Compound & Space group & System & Functional & Calculated band gap [eV] & measured \\
\hline
Cu$_2$CdHfSe$_2$Te$_2$ & Fmm2 & (001) plane strained biaxially by +0.5% & HISS & 1.92 & - \\
PdSn$_4$ & Ccce & in the unit cell of AuSn$_4$ & r²SCAN+D3(BJ)+SOC & 0.00 & - \\
V$_5$Ru$_3$ & Cmmm & - & HSE12 & 0.00 & - \\
CdZn$_4$Se$_4$Te & R3m & (11-20) plane strained biaxially by +0.8% & DFT-HSE06 & 0.57 & - \\
Na$_2$YGaS$_4$ & I-4 & - & DFT-HSE06 & 4.06 & - \\
Cs$_2$H$_2$FCl$_3$ & Fmm2 & - & SCAN & 5.43 & - \\
SbGaS3 & R3c & - & DFT-HSE06 & 1.14 & - \\
Ti$_3$NbMoSi$_3$ & P4mm & - & HSE12s & 0.00 & - \\
BaAsO$_3$ & Fm-3m & - & HSE12s & 1.39 & - \\
scheelite-type PbWO$_4$ & - & initial structure: I41/a & MS-B86bl & 3.50 & band gap 4.7 eV (thermoluminescence and photocurrent) \\
Y2AlInCl8 & P-1 & - & DSH & 4.24 & - \\
AgHg$_2$ScSe$_3$S & Cm & - & DFT-r2SCAN & 0.98 & - \\
SiH3Br & Cmc21 & - & HSE06+D3 & 6.08 & - \\
Ca2AuSn & P4/mmm & - & rev-vdW-DF2 & 0.00 & - \\
SnGeS$_2$ & Pm & - & DFT-HSE06 & 0.43 & - \\
Al$_4$As$_3$Sb & Pmm2 & P = 6 GPa & rSCAN & 1.01 & - \\